Calculated properties

[r²SCAN+rVV10] hexagonal Hf5ZnSb3 [P63/mcm, No. 193]: width of the hyperbolic range of photon energy = 0.00 eV, chroma C* = 5, lightness L* = 78, redness a* = 1, yellowness b* = 5, least plasma energy over polarisations = 2.68 eV
[r²SCAN+U] monoclinic MgFe2Mo2O8Cl2 [C2/m, No. 12]: energy of formation = -1.9 eV/atom
[vdW-DF-cx] orthorhombic BaCaSi [Pnma, No. 62]: calculated band gap = 0.1 eV
[r²SCAN] orthorhombic Y2Ni2Al(011) surface [Immm, No. 71], ISPIN = 1: surface energy = 1.3 J/m2
[HSE06] triclinic MoSb14O24 [P1, No. 1]: energy of formation = -1.3 eV/atom
[Boltzmann equation in the hybrid HSE06] hexagonal Sc2SiTe [P63/mmc, No. 194], temperature: 300, grain: 20 (remark: without scattering by electrons; metallic, and in good metals electrons carry most of the heat; the lattice part leaves out scattering by electrons, so may be too high): mean lattice thermal conductivity at 300 K by the Boltzmann equation in HSE06 = 7.56 W/(m K), lattice thermal conductivity in its worst direction at 300 K by the Boltzmann equation in HSE06 = 7.31 W/(m K), ratio of the best direction's lattice thermal conductivity to the worst's at 300 K by the Boltzmann equation in HSE06 = 1.05, mean lattice thermal conductivity in HSE06 at 300 K in grains of 20 nm = 3.03 W/(m K)
[derived from AMSET without the carriers' screening of phonons (r²SCAN's bands fitted to HSE06's, with spin-orbit coupling), and from the phonons' Boltzmann equation (r²SCAN+rVV10)] K2Sb4S7 [C2/c]: peak figure of merit with electrons at 600 K for the lattice scaled from 300 K = 0.543
[r²SCAN] monoclinic Ca3AgZn [P21/m, No. 11]: density = 3.36 g/cm³, energy above competing phases = 14 meV/atom, cohesive energy = 2.35 eV/atom, states at Fermi level = 0.63 per eV per atom
[linear response in r²SCAN] monoclinic NaBa3O2 [P21/m, No. 11] (remark: relaxed again into space group Cmcm): electron-phonon coupling λ = 0.30
[r²SCAN] orthorhombic La2CoO4: volume = 14 Å³/atom; vs experiment: volume = 13.50 Å³/atom (diffraction)
[r²SCAN] tetragonal ZnGa2GeN4 [I-42m, No. 121]: density = 6.10 g/cm³, energy above competing phases = 6 meV/atom, cohesive energy = 4.26 eV/atom
[Boltzmann equation in PBEsol] Tl2Te3 [C2/c], temperature: 300 (remark: relaxed again to a volume 8% smaller than its try's): mean width of the phonons, as a share of their frequency, at 300 K by the Boltzmann equation in PBEsol = 12.50 %
[r²SCAN+U] monoclinic Mn(BF4)F [C2/c, No. 15]: net moment = 0.0 μB/atom
[r²SCAN] orthorhombic V3GaC [Cmcm, No. 63]: bulk modulus = 195 GPa
[r²SCAN] WC-type HfS [P-6m2, No. 187]: energy of formation = -1.7 eV/atom
[r²SCAN] monoclinic ScOF(11-1) surface [P21/c, No. 14]: surface energy = 0.9 J/m2